First-principles data

According to SOGGA, IrNiPt₂Ta₂Zn₂ (C222) (+1.6% biaxial strain in the (001) plane) has a volume per atom of 14.6 A^3/atom.
At the HSE12s+SOC level, Ga₂La₂O₂SSe₃ (Pmc2₁) shows a volume per atom of 19.8 A^3/atom.
At the r2SCAN+SOC level, AlAs₃GaIn₂P (Cm) (+2% biaxial strain in the (001) plane) shows a volume per atom of 25.4 A^3/atom.
At the optB88-vdW level, calcium tantalum niobium nitride (Ca₄TaNbN₆) (C2) shows a volume per atom of 13.0 A^3/atom.
At the r2SCAN level, indium gallium zinc oxide (InGaZnO₄) (R3m) (-0.5% biaxial strain in the (10-10) plane) shows a volume per atom of 11.7 A^3/atom.
At the PET-OMAD-S (machine-learned potential) level, intermetallic NaCaCdBi (F-43m) shows a volume per atom of 27.3 A^3/atom.
At the Stillinger-Weber (force field) level, ordered Zn₀.₅Hg₀.₅S (Pmn2₁) (+1.5% biaxial strain in the (001) plane) shows a volume per atom of 24.8 A^3/atom.
As measured, SnCu (P63/mmc) has a volume of 19.33 Å³/atom (diffraction). According to PBEsol, intermetallic SnCu (P6/mmm) has a volume per atom of 18.8 A^3/atom.
At the MS-B86bl level, intermetallic RuPt (P-3m1) shows a volume per atom of 14.3 A^3/atom.
Experimentally, unstrained Si2Y (P6/mmm) has a volume of 17.71 Å³/atom (diffraction). At the PBEsol level, AlB2-type Si₂Y (+2.4% uniaxial strain along [1-100]) shows a volume per atom of 18.5 A^3/atom.
At the r2SCAN+rVV10 level, strontium nickel copper antimonide (Sr₂NiCuSb₂) (P-6m2) (+2.4% biaxial strain in the (0001) plane) shows a volume per atom of 26.1 A^3/atom.
At the r2SCAN level, Mg2SiTe4 (I-42m) shows a volume per atom of 34.7 A^3/atom.
According to r2SCAN, GeHf₂O₈Sn (I-4m2) has a volume per atom of 12.3 A^3/atom.
According to vdW-DF-cx, intermetallic YPd (Cmcm) has a volume per atom of 21.6 A^3/atom.
At the optB88-vdW level, intermetallic PtRhCuAl (P4₂/mmc) shows a volume per atom of 13.7 A^3/atom.
According to SevenNet-0 (machine-learned potential), intermetallic RhPt₃ (Pm-3m) has a volume per atom of 15.4 A^3/atom.